First-principles data

Within DFT-r2SCAN, Mo$_{2}$BaO$_{7}$ [P-1] (spin-paired calculation) is found to have a volume of 15.4 Å³ per atom.
Sn$_{2}$Sr [R-3m] was studied in r2SCAN+rVV10, where its volume equals 34.0 Å³ per atom.
MnZr$_{4}$Si(101) [P4/mcc] was studied in DFT-r2SCAN, where its work function equals 3.51 eV.
Within DFT-r2SCAN, the (21-30) surface of ScZr2O3 [P-62m] is found to have a surface energy of 1.58 J/m².
AlNiBO4 [Pnma, orthorhombic] was studied in DFT-HSE06, where its theoretical band gap equals 5.59 eV.
Within r2SCAN+rVV10, Al$_{3}$CO$_{2}$ [P1] is found to have a volume of 10.3 Å³ per atom.
Measurements on Sc2CaO4 (Pnma) find a volume of 11.80 Å³/atom (diffraction). Sc$_{2}$CaO$_{4}$ [Cmcm] was studied in DFT-r2SCAN, where its volume equals 11.8 Å³ per atom.
Within DFT-r2SCAN, Ni2WAl [P-1] (remark: the magnetic order is undecided) is found to have a largest atomic moment of 0.41 μB and a size of the spin polarisation at Fermi level of 18 %.
CoCuBi$_{2}$O$_{6}$ [P-1] was studied in r2SCAN+U+rVV10, where its density equals 8.52 g/cm³ and its energy above competing phases equals 87 meV/atom.
Measurements on AgGaS2 (I-42d) find a formation enthalpy of -302.8 kJ/mol (298 K, EMF). Within DFT-r2SCAN, AgGaS2 [P3m1] is found to have a formation energy of -0.49 eV per atom.
V$_{3}$TiO$_{8}$ [P1] was studied in r2SCAN+U, where its volume equals 11.6 Å³ per atom.
Within DFT-r2SCAN, W$_{3}$SiN$_{5}$ [P-6m2] is found to have a density of 12.04 g/cm³, an energy above competing phases of 331 meV/atom, a cohesive energy of 6.25 eV/atom and a states at Fermi level of 0.34 per eV per atom.